monoclinic ordered NbTe<sub>0.25</sub>Se<sub>0.75</sub>S (Pm, monoclinic)
functional: r2SCAN+D3(BJ)
density of states within about 0.4 eV of the Fermi energy: 0.696 states/eV per atom

(100) orthorhombic Pd<sub>5</sub>Co surface (Cmmm, orthorhombic), film thickness 7.6 Å
functional: LDA
calculated band gap: 0.00 eV

monoclinic Rh<sub>7</sub>Ba<sub>3</sub>B<sub>2</sub> (C2/m, monoclinic), neutral B vacancy defect, pure-element reservoirs, 36-atom supercell
functional: HSE06
remark: doubtful: it includes the strain energy of another functional's geometry
formation enthalpy: 2.91 eV

monoclinic B<sub>3</sub>PAsSb (Cm, monoclinic)
functional: MACE-MPA-0 (machine-learned potential)
VRH shear modulus G: 61.12 GPa
VRH Young's modulus: 160.6 GPa
ν<sub>H</sub>: 0.314
empirically predicted hardness H<sub>V</sub>: 9.230 GPa
v<sub>L</sub> (polycrystal): 6.740 km/s
polycrystalline shear wave velocity: 3.512 km/s

cubic perovskite NbBaO<sub>3</sub> (Pm-3m, cubic), N dopant on an O site, 1 of 24 replaced
functional: r2SCAN
density of states within about 0.4 eV of the Fermi energy: 0.263 states/eV per atom

orthorhombic Ni<sub>4</sub>PtMn<sub>3</sub> (Cmmm, orthorhombic)
functional: LDA
remark: doubtful: it includes the strain energy of another functional's geometry
formation energy from the elements: 0.11 eV/atom

rhombohedral AlCrGa<sub>2</sub>O<sub>6</sub> (R3, rhombohedral)
functional: HSE06
maximum local spin moment: 2.595 Bohr magnetons

CaRh2Si2 (I4/mmm), (100) surface, 8.1 Å film
functional: PBEsol
density of states within about 0.2 eV of the Fermi energy: 0.430 states/eV per atom

Ba3MnNb2O9 (P-3m1), neutral O vacancy (next to 1 Mn and 1 Nb), 30-atom cell
functional: HSE06
calculated gap between the highest occupied and lowest unoccupied levels: 0.000 eV
total spin moment per cell: 8 Bohr magnetons
maximum local spin moment: 4.525 Bohr magnetons

(010) O′3-type Na<sub>3</sub>SbCo<sub>2</sub>O<sub>6</sub> surface, film thickness 9.1 Å
functional: HSE06
magnetization M: 0.50 μ_B/atom

Au4Ag3Bi (Pmma), neutral Au-on-Ag antisite (site 3 of 3), 32-atom cell
functional: r2SCAN
remark: doubtful
density of states within about 0.4 eV of the Fermi energy: 0.257 states/eV per atom

CaMg2S3 (P-3m1), neutral Mg interstitial, 24-atom cell
functional: DD-r2SCANH
remark: doubtful: the moment doesn't fit the electron count, so bands are partly filled on this k-mesh
calculated widest band gap in the vicinity of the Fermi level: 2.581 eV
calculated gap between the highest occupied and lowest unoccupied levels: 0.000 eV
total spin moment per cell: 1.5 Bohr magnetons
maximum local spin moment: 0.175 Bohr magnetons

scheelite-type LuVO4 (I41/a), La substituting for V, 12.5% La
functional: r2SCAN
remark: doubtful: the cell's symmetry or starting geometry may have kept it from a lower structure
calculated widest band gap in the vicinity of the Fermi level: 2.217 eV
calculated gap between the highest occupied and lowest unoccupied levels: 0.097 eV
observed: undoped LuVO4 (I41/amd): band gap 3.79 eV (normal-incidence reflectance maximum)

(110) cubic InCuAgY surface (F-43m, cubic), film thickness 9.5 Å
functional: HSE06
remark: doubtful: it includes the strain energy of another functional's geometry
surface formation energy: 1.19 J/m^2

MgPt4Pd4 (I4/mmm)
functional: PBEsol
wavenumber of the lowest-lying optical phonon at the Brillouin zone centre (negative if imaginary): 97.90 cm-1

trigonal niobium monosulfide (NbS) (P3m1, trigonal)
functional: vdW-DF-cx
density of states within about 0.4 eV of the Fermi energy: 0.591 states/eV per atom